Calculated properties

- In3AlP4 (Pmm2), on the lattice of In3AlAs4: PBEsol VRH shear modulus G 33.28 GPa, Young's modulus (Voigt–Reuss–Hill average) 78.99 GPa, Poisson's ratio (Hill) 0.187, polycrystalline longitudinal sound velocity 4.741 km s⁻¹, transverse acoustic velocity vT in polycrystalline form 2.942 km s⁻¹
- FeSi-type ruthenium monosilicide: PBE VRH shear modulus G 100.7 GPa, Young's modulus (Voigt–Reuss–Hill average) 259.9 GPa, elastic modulus C11 292.9 GPa, elastic modulus C12 163.4 GPa, elastic modulus C44 135.4 GPa
- Pt2Ir2SiGe3 (Pm): PET-OMat-S (machine-learned potential) VRH shear modulus G 72.48 GPa, Young's modulus (Voigt–Reuss–Hill average) 189.7 GPa, Poisson's ratio (Hill) 0.309, polycrystalline longitudinal sound velocity 4.458 km s⁻¹, transverse acoustic velocity vT in polycrystalline form 2.344 km s⁻¹, Debye temperature from elastic constants 309.3 K
- aluminum nitride (P-6m2): LDA VRH shear modulus G 48.29 GPa, Young's modulus (Voigt–Reuss–Hill average) 127.5 GPa, elastic modulus C11 408.3 GPa, elastic modulus C12 323.5 GPa, elastic modulus C13 42.69 GPa [expt.: AlN (P63mc): shear modulus = 131 GPa (ceramic, average over several tests, plate impact tests), Young's modulus = 330 GPa (substrate ceramic)]
- B20 cobalt monosilicide (P213): PET-OMAD-S (machine-learned potential) VRH shear modulus G 120.0 GPa, Young's modulus (Voigt–Reuss–Hill average) 305.8 GPa, elastic modulus C11 380.4 GPa, elastic modulus C12 148.9 GPa, elastic modulus C44 122.9 GPa, Poisson's ratio (Hill) 0.275 [expt.: C11 = 345.3 GPa (single crystal, 300 K), C12 = 131.3 GPa (single crystal, 300 K), C44 = 118.5 GPa (single crystal, 6.5 K, sound velocities)]
- HfSiN2O (Cm): MACE-MPA-0 (machine-learned potential) VRH shear modulus G 58.72 GPa, Young's modulus (Voigt–Reuss–Hill average) 146.3 GPa, Poisson's ratio (Hill) 0.246, polycrystalline longitudinal sound velocity 5.473 km s⁻¹, transverse acoustic velocity vT in polycrystalline form 3.178 km s⁻¹, Debye temperature from elastic constants 432.4 K
- ZrHfC2 (P4/mmm): PET-OMat-S (machine-learned potential) VRH shear modulus G 161.1 GPa, Young's modulus (Voigt–Reuss–Hill average) 391.4 GPa, elastic modulus C11 437.5 GPa, elastic modulus C12 140.7 GPa, elastic modulus C13 107.8 GPa, elastic modulus C33 471.8 GPa
- Sn6S5Se (P-3m1): PET-OMAD-S (machine-learned potential) VRH shear modulus G 24.75 GPa, Young's modulus (Voigt–Reuss–Hill average) 65.27 GPa, elastic modulus C11 93.06 GPa, elastic modulus C12 35.28 GPa, elastic modulus C13 52.08 GPa, elastic modulus C33 74.07 GPa
- Rb4CdAsP (R3m): PET-OMat-S+D3(BJ) (machine-learned potential) VRH shear modulus G 6.31 GPa, Young's modulus (Voigt–Reuss–Hill average) 16.53 GPa, elastic modulus C11 25.16 GPa, elastic modulus C12 8.94 GPa, elastic modulus C13 7.78 GPa, elastic modulus C33 31.60 GPa
- Cd2HgZn3Te6 (P3m1): Stillinger-Weber (force field) VRH shear modulus G 19.40 GPa, Young's modulus (Voigt–Reuss–Hill average) 51.33 GPa, elastic modulus C11 81.30 GPa, elastic modulus C12 37.52 GPa, elastic modulus C13 31.50 GPa, elastic modulus C33 73.26 GPa
- LiCuH2 (R-3m), started as C2/m: MACE-MPA-0 (machine-learned potential) VRH shear modulus G 18.90 GPa, Young's modulus (Voigt–Reuss–Hill average) 45.92 GPa, ΔE relative to P4/mmm 1.78 meV/atom, Poisson's ratio (Hill) 0.215, polycrystalline longitudinal sound velocity 4.022 km s⁻¹, transverse acoustic velocity vT in polycrystalline form 2.424 km s⁻¹
- GaAlP2 (P3m1): GFN1-xTB (tight binding) VRH shear modulus G 36.51 GPa, Young's modulus (Voigt–Reuss–Hill average) 93.00 GPa, elastic modulus C11 121.9 GPa, elastic modulus C12 48.12 GPa, elastic modulus C13 32.53 GPa, elastic modulus C33 145.8 GPa
- Cs3SbAsBr9 (P3m1): PET-OMat-S (machine-learned potential) VRH shear modulus G 4.59 GPa, Young's modulus (Voigt–Reuss–Hill average) 11.75 GPa, elastic modulus C11 14.60 GPa, elastic modulus C12 6.13 GPa, elastic modulus C13 5.61 GPa, elastic modulus C33 16.42 GPa
- Li8SrCdB4O12 (P2/m): MACE-MPA-0 (machine-learned potential) VRH shear modulus G 30.90 GPa, Young's modulus (Voigt–Reuss–Hill average) 81.21 GPa, Poisson's ratio (Hill) 0.314, polycrystalline longitudinal sound velocity 6.241 km s⁻¹, transverse acoustic velocity vT in polycrystalline form 3.248 km s⁻¹, Debye temperature from elastic constants 491.0 K
- InGaP2 (P-4m2), lattice fixed to that of InGaAs2: PBE VRH shear modulus G 32.20 GPa, Young's modulus (Voigt–Reuss–Hill average) 71.82 GPa, elastic modulus C11 78.29 GPa, elastic modulus C12 1.46 GPa, elastic modulus C13 13.69 GPa, elastic modulus C33 65.69 GPa
- CGeSi10 (Cm): MACE-MPA-0 (machine-learned potential) VRH shear modulus G 43.51 GPa, Young's modulus (Voigt–Reuss–Hill average) 109.8 GPa, Poisson's ratio (Hill) 0.262, Vickers hardness (empirical model) 6.570 GPa, polycrystalline longitudinal sound velocity 7.096 km s⁻¹, transverse acoustic velocity vT in polycrystalline form 4.029 km s⁻¹
- MnPtSb (P-43m): PET-OMat-S (machine-learned potential) VRH shear modulus G 25.31 GPa, Young's modulus (Voigt–Reuss–Hill average) 70.03 GPa, highest phonon frequency at q = 0 for the cell used in the calculation 201.2 cm⁻¹, energy relative to the F-43m ordering 184.4 meV/atom, Poisson's ratio (Hill) 0.384, polycrystalline longitudinal sound velocity 3.671 km s⁻¹
- zincblende SiGe: GFN1-xTB (tight binding) VRH shear modulus G 38.92 GPa, Young's modulus (Voigt–Reuss–Hill average) 99.78 GPa, elastic modulus C11 114.1 GPa, elastic modulus C12 57.39 GPa, elastic modulus C44 48.09 GPa
- barium aluminum tantalate (P4/mmm): MACE-MPA-0 (machine-learned potential) VRH shear modulus G 96.42 GPa, Young's modulus (Voigt–Reuss–Hill average) 237.7 GPa, Poisson's ratio (Hill) 0.233, polycrystalline longitudinal sound velocity 6.209 km s⁻¹, transverse acoustic velocity vT in polycrystalline form 3.666 km s⁻¹, Debye temperature from elastic constants 509.2 K
- YAgZnP2 (P3m1): PET-MAD-S 1.6 (machine-learned potential) VRH shear modulus G 17.39 GPa, Young's modulus (Voigt–Reuss–Hill average) 48.84 GPa, elastic modulus C11 141.6 GPa, elastic modulus C12 63.00 GPa, elastic modulus C13 51.25 GPa, elastic modulus C33 148.6 GPa
- c-boron nitride: PBE VRH shear modulus G 383.2 GPa, Young's modulus (Voigt–Reuss–Hill average) 856.6 GPa, elastic modulus C11 780.1 GPa, elastic modulus C12 170.2 GPa, elastic modulus C44 446.5 GPa [expt.: shear modulus = 405 GPa (cubic, polycrystal, 298 K), Young's modulus = 850 GPa (cubic, ceramic, 298 K), C11 = 820 GPa (cubic (c-BN)), C12 = 190 GPa (cubic (c-BN)), C44 = 480 GPa (cubic)]
- TiMo2CrB4 (Amm2): PET-OMat-S (machine-learned potential) VRH shear modulus G 188.9 GPa, Young's modulus (Voigt–Reuss–Hill average) 455.9 GPa
- rubidium lead bromide (Pm-3m), pressure: 2 GPa: PW91 VRH shear modulus G 9.04 GPa, Young's modulus (Voigt–Reuss–Hill average) 24.52 GPa, elastic modulus C11 65.94 GPa, elastic modulus C12 9.58 GPa, elastic modulus C44 3.17 GPa
- TiHf2NbO8 (Cmm2): SevenNet-l3i5 (machine-learned potential) VRH shear modulus G 82.30 GPa, Young's modulus (Voigt–Reuss–Hill average) 217.6 GPa, Poisson's ratio (Hill) 0.322, polycrystalline longitudinal sound velocity 6.632 km s⁻¹, transverse acoustic velocity vT in polycrystalline form 3.400 km s⁻¹, Debye temperature from elastic constants 493.0 K